Simulation summary

Q: What does PBEsol give for Y2ZnSnN4 [Pm]?
A: The elastic Debye temperature θD is 310.1 K.

Q: What does r2SCAN give for S1 Se1 Sn5 Te3 [Cm]?
A: The elastic Debye temperature θD is 187.3 K.

Task: estimate the PBEsol result for LaWN3 [P21/m].
Answer: elastic Debye temperature θD 320.6 K

Q: What does PBEsol give for In2BP3 [I-4m2]?
A: The elastic Debye temperature θD is 362.0 K.

Q: What does PBEsol give for ordered BaAs0.5P3.5 [P1]?
A: The elastic Debye temperature θD is 200.1 K.

Q: What does PBEsol give for Au1 Pd2 Sc1 [P4/mmm]?
A: The elastic Debye temperature θD is 330.6 K.

Q: What does PBEsol give for Be1 Cd1 P4 Sn2 [I-4]?
A: The elastic Debye temperature θD is 344.6 K.

Q: What does PBEsol give for LaAgNiZn [R3m]?
A: The elastic Debye temperature θD is 230.6 K.

Q: What does BEEF-vdW give for PdSn2 [Pnnm]?
A: The elastic Debye temperature θD is 185.8 K.
Experiment gives PdSn2 (tetragonal, I41/acd) a Debye temperature of 172.2 K (calorimetric, low-temperature heat capacity).

Task: estimate the PBEsol result for Ba1 La1 Nb1 O6 Zn1 [P1].
Answer: elastic Debye temperature θD 412.4 K

Q: What does PET-MAD-S 1.6 (machine-learned potential) give for As1 Bi3 Y4 [Cmmm]?
A: The elastic Debye temperature θD is 225.9 K.

Task: estimate the PBEsol result for Al1 In3 O12 Sc4 [P-1].
Answer: elastic Debye temperature θD 512.1 K

Q: What does PBEsol give for B1 Br1 Cd2 Cl1 K1 O3 [R3]?
A: The elastic Debye temperature θD is 183.7 K.

Q: What does PBEsol give for Hg1 Na2 S3 Se1 Si1 [Cm]?
A: The elastic Debye temperature θD is 205.3 K.

Q: What does PET-OMAD-S (machine-learned potential) give for As4 Ga4 In1 Sb1 [Cm]?
A: The elastic Debye temperature θD is 273.6 K.

Task: estimate the PBEsol result for Cd1 Cs1 Li1 S2 [I-4m2].
Answer: elastic Debye temperature θD 226.3 K

Task: estimate the r2SCAN result for Al2 As3 Ga1 [Immm].
Answer: elastic Debye temperature θD 312.6 K

Q: What does HSE06 give for Au2 Cu1 Sn1 [R3m]?
A: The elastic Debye temperature θD is 107.3 K.

Task: estimate the vdW-DF-cx result for SrZnO2 [P3121].
Answer: elastic Debye temperature θD 305.7 K

Task: estimate the PBEsol result for Pd3MgO6 [Cmmm].
Answer: elastic Debye temperature θD 478.5 K

Q: What does r2SCAN give for As1 In4 P2 Sb1 [P-42m]?
A: The elastic Debye temperature θD is 256.4 K.

Q: What does PBEsol give for Mo1 Nb1 Pt4 [Pmmm]?
A: The elastic Debye temperature θD is 378.6 K.

Q: What does PBEsol give for Co1 Cu3 Mg2 [R-3m]?
A: The elastic Debye temperature θD is 406.5 K.

Task: estimate the PBEsol result for Al1 As2 Ga5 Sb4 [P3m1].
Answer: elastic Debye temperature θD 261.5 K

Q: What does LDA give for Ag2CdGeS2Te2 [Fmm2]?
A: The elastic Debye temperature θD is 183.2 K.

Q: What does PBEsol give for In2 Ni1 Pd1 [P4/mmm]?
A: The elastic Debye temperature θD is 262.4 K.

Q: What does PBEsol give for Al1 Mg1 Ni2 [P4/mmm]?
A: The elastic Debye temperature θD is 445.1 K.

Q: What does PBEsol give for Mg1 Pt1 Te1 [F-43m]?
A: The elastic Debye temperature θD is 221.9 K.

Q: What does PBEsol give for Au1 Y1 Zr2 [P4mm]?
A: The elastic Debye temperature θD is 245.5 K.

Task: estimate the r2SCAN result for Lu1 O4 W1 [Cmmm].
Answer: elastic Debye temperature θD 431.1 K

Q: What does PBEsol give for K2MgZn2Se4 [C2/m]?
A: The elastic Debye temperature θD is 232.9 K.

Task: estimate the PBEsol result for Ga1 O12 Sc6 Y1 [R-3].
Answer: elastic Debye temperature θD 607.5 K